Ti2Ta5 [I4/mmm, No. 139] was studied in GGA-PBEsol, where its C33 equals 211.7 GPa, its C44 equals 56.69 GPa, its isotropic Poisson ratio (VRH) equals 0.361, its polycrystalline longitudinal sound velocity equals 4.201 km/s, its polycrystalline transverse sound velocity equals 1.960 km/s and its θD from elastic constants equals 253.9 K.
The (111) facet of AuCu3-type YbSn3 (film thickness 10.7 Å) was studied in GGA-PBEsol, where its specific surface energy equals 0.60 J m-2.
A substitutional Se impurity at the As site in rock-salt InAs [Fm-3m, No. 225] (sublattice concentration 1/16) was studied in HSE (remark: doubtful), where its density of states within about 0.4 eV of the Fermi energy equals 0.453 states/eV per atom.
Within r²SCAN, a (11-20) slab of Y2PtTe (with a thickness of about 12 Å, orientation given in the ordered crystal's own axes) is found to have a workfunction of 3.36 eV.
The (10-10) surface of Hf6CuAs2 [P-62m] (6.3 Å film) was studied in PET-OMat-S (machine-learned potential), where its specific surface energy equals 1.62 J m-2.
Within GGA-PBEsol, a substitutional Nb impurity at the Ti site in TiMo5Pt2 [P-4m2, No. 115] (sublattice concentration 1/4) is found to have a density of states within about 0.4 eV of the Fermi energy of 1.030 states/eV per atom.
An atomically thin sheet of SbTeCl was studied in DFT-LDA (remark: doubtful), where its conduction band minimum below the vacuum level equals 4.35 eV.
The (010) facet of In2SnTeO8 [Cmmm, No. 65] (film thickness 7.0 Å) was studied in r²SCAN, where its specific surface energy equals 0.58 J m-2.
A neutral C vacancy (next to 1 Hf and 5 Nb) in HfNb5C4 [P-1] (30-atom cell, from the pure elements) was studied in r²SCAN, where its defect formation enthalpy ΔHf equals 2.84 eV.
Within OFR2, Pt8Au [I4/mmm, No. 139] is found to have a density of states within about 0.4 eV of the Fermi energy of 1.483 states/eV per atom.
Within PET-OMAD-S (machine-learned potential), IrCu [C2/m, No. 12] is found to have a cell volume per atom of 12.9 Å³ per atom.
A substitutional In impurity at the Cd site in ordered Cs0.5Rb0.5CdSb [P4mm, No. 99] (sublattice concentration 1/8) was studied in GGA-PBEsol, where its substitution energy equals 0.06 eV.
The neutral O vacancy in CsC2O2 [C2/m, No. 12] (40-atom host supercell, chemical potentials taken from the elemental phases) was studied in GGA-PBEsol, where its defect formation enthalpy ΔHf equals 4.44 eV.
Sr substituting for In in rock-salt InSe [Fm-3m] (1 in 16) was studied in HSE, where its density of states within about 0.4 eV of the Fermi energy equals 0.385 states/eV per atom.
The (0001) surface of Mg4Cu2Zn [R-3m] (14.1 Å film) was studied in N12, where its workfunction equals 3.13 eV.
In the lab, undoped La2CuSbS5 (Ima2) shows a band gap of 2.06 eV. Within GGA-PBEsol, a substitutional Zn impurity at the Sb site in La2CuSbS5 [Ima2, No. 46] (sublattice concentration 1/4) (remark: doubtful: it relaxed to a cell whose proportions differ from the given one's by over 8%) is found to have a calculated largest energy gap near the Fermi level of 1.375 eV and a calculated gap between the highest occupied and lowest unoccupied levels of 0.000 eV.
A substitutional Rh impurity at the Ag site in 3R-AgInO2 (sublattice concentration 1/7) was studied in GGA-PBEsol, where its substitution energy equals 1.88 eV.
Within vdW-DF-cx, a neutral Ru self-interstitial in La8RuIrPt2 [P2/m, No. 10] (24-atom host supercell, chemical potentials taken from the elemental phases) (remark: doubtful: it includes the strain energy of another functional's geometry) is found to have a defect formation enthalpy ΔHf of -0.54 eV.
Within r²SCAN, the (001) facet of Ba2NbO4 [I4/mmm, No. 139] (film thickness 19.8 Å) is found to have a density of states within about 0.2 eV of the Fermi energy of 0.421 states/eV per atom.
The (100) facet of Nb3W3Mo2 [Immm, No. 71] (film thickness 9.0 Å) was studied in HSE (remark: doubtful: it includes the strain energy of another functional's geometry), where its specific surface energy equals 3.10 J m-2.
Within HSE, MoCoP [Pnma, No. 62] is found to have a calculated E_gap of 0.00 eV.
A substitutional Mn impurity at the Si site in wurtz-stannite Cu2CdSiS4 (sublattice concentration 1/4) was studied in GGA-PBEsol, where its net spin magnetisation per cell equals 3 μB and its largest on-site spin moment equals 2.876 μB.
Ta substituting for Sc (8-fold site) in YSc4Ir5 [P4/mmm] (1 in 16) was studied in r2SCAN+SOC (remark: doubtful: it includes the strain energy of another functional's geometry), where its substitution energy equals 1.03 eV.
Mg2YAu2 [I4/mmm] was studied in HSE, where its density of states within about 0.4 eV of the Fermi energy equals 0.448 states/eV per atom.